Calculated properties

Ta3VO10 (Pm) (at 5 GPa) was studied in hybrid DFT (HSE06), where its theoretical band gap equals 2.98 eV.

Cs2S3 (#36) was studied in hybrid DFT (HSE06), where its theoretical band gap equals 2.41 eV.

Within DFT (PBEsol), NbTi3Si4 (#47) (+2.4% biaxial strain in (001), no Poisson relaxation) is found to have a theoretical band gap of 0.00 eV.

Within AM05, In2Ga3P5 (R3m) is found to have a hole mass (harmonic mean over directions) of 0.215 m_e.

Within DFT (PBE), BaMgSeTe (#160) is found to have a volume of 31.5 Å³/atom.

Within DFT (PBE), Pt2Ge (#62) (with the lattice vectors of Ni2Ge) is found to have a density of states within about 0.4 eV of the Fermi level of 0.311 states/eV per atom.

LiBr2F (P4/mmm) was studied in PET-MAD-S 1.6 (machine-learned potential) (remark: without LO-TO splitting), where its highest zone-center phonon equals 287 cm-1.

MnRhPdSn (#216) (pressurized to 15 GPa) was studied in CHGNet 0.3.0 (machine-learned potential), where its volume equals 14.9 Å³/atom.

Hg2SeTe (#156) (pressurized to 8 GPa) was studied in revPBE, where its theoretical band gap equals 0.00 eV.

Within HSE06@PBE, YAlSe3 (#155) is found to have a theoretical band gap of 1.98 eV.

When Co0.75Mn0.25 (alloy, Fm-3m) is measured, the saturation moment per atom is 0.5 μB (magnetisation). MnCo3 (R-3m) was studied in DFT (PBE), where its magnetic moment equals 2.00 μB/atom.

Experimentally, SrSeO4 (P21/c) has a volume of 14.52 Å³/atom (diffraction). SrSeO4 (#216) was studied in DFT (PBE), where its volume equals 18.2 Å³/atom.

Within DFT-LDA, BC2N (#25) (under uniaxial strain of +4.5% in the [010] direction, other dimensions fixed) is found to have a theoretical smallest direct gap of 1.376 eV.

Sr2HfPbO6 (#87) was studied in SevenNet-0 (machine-learned potential) (remark: without LO-TO splitting), where its highest zone-center phonon equals 712 cm-1.

Within DFT (r2SCAN), Si3C2Ge (P3m1) is found to have a density of states within about 0.2 eV of the Fermi level of 0.184 states/eV per atom.

TaWCo (#156) was studied in EAM (force field), where its volume equals 15.3 Å³/atom.

IrCuAl2 (#123) (biaxial ε_∥ = -1%, (100) plane) was studied in PET-OMat-S (machine-learned potential) (remark: without LO-TO splitting), where its highest zone-center phonon equals 375 cm-1.

Within LAK, ZrMoC2 (#166) (under uniaxial strain of -3.6% in the [0001] direction, other dimensions fixed) is found to have a theoretical band gap of 0.00 eV.

fluorite-type CoSi2 (Fm-3m) was studied in DFT (r2SCAN) (remark: without LO-TO splitting), where its highest zone-center phonon equals 348 cm-1.

Within DFT (PBE), Ba2ScNbO6 (#25) is found to have a formation energy of -3.07 eV/atom.

MgCdGa4O8 (F-43m) (+2% uniaxial strain along [110]) was studied in DFT (PBEsol), where its energy relative to the unstrained cell equals 2.288 meV/atom and its uniaxial stress, positive in tension equals 3.452 GPa.

Experiment gives TiO2 (anatase, I41/amd) a hole mass of 0.8 m_e (298 K). TiO2 (#137) was studied in LDA+U (remark: doubtful), where its hole mass (harmonic mean over directions) equals 1.527 m_e.

Within DFT-LDA, La2LuAlO6 (#12) is found to have an electron effective mass of 1.06 m_e.

Within EAM (force field), Fe2Co3Ni3 (#99) (remark: without LO-TO splitting) is found to have a highest zone-center phonon of 311 cm-1.

In5P3As2 (#119) was studied in DFT (PBE) (remark: without LO-TO splitting), where its highest zone-center phonon equals 306 cm-1.

ScGa2AlN4 (#6) was studied in DFT (PBE), where its volume equals 12.2 Å³/atom.

Within DFT (PBEsol), ErBi2O4Cl (#123) is found to have a magnetic moment of 0.38 μB/atom.

RuAl2 (#139) (pressurized to 20 GPa) was studied in DFT (PBEsol), where its lowest optical phonon at the zone centre (negative if imaginary) equals 306.4 cm⁻¹.

Ru2Co3Au3 (#99) (uniaxial [100] strain of -1%) was studied in DFT (PBEsol), where its magnetic moment equals 0.91 μB/atom.

PtCuGa (#216) was studied in DFT (PBEsol), where its volume equals 15.5 Å³/atom.

BaFBr (#129) (with the lattice vectors of BaFCl) was studied in DFT (r2SCAN), where its hole mass (harmonic mean over directions) equals 1.050 m_e.

Within PBE+D3(BJ), BiS2 (#12) (biaxial ε_∥ = -2%, (001) plane) is found to have a longest distance from S to its first shell of neighbours of 2.797 Å and a strain normal to the (001) plane of 1.635 %.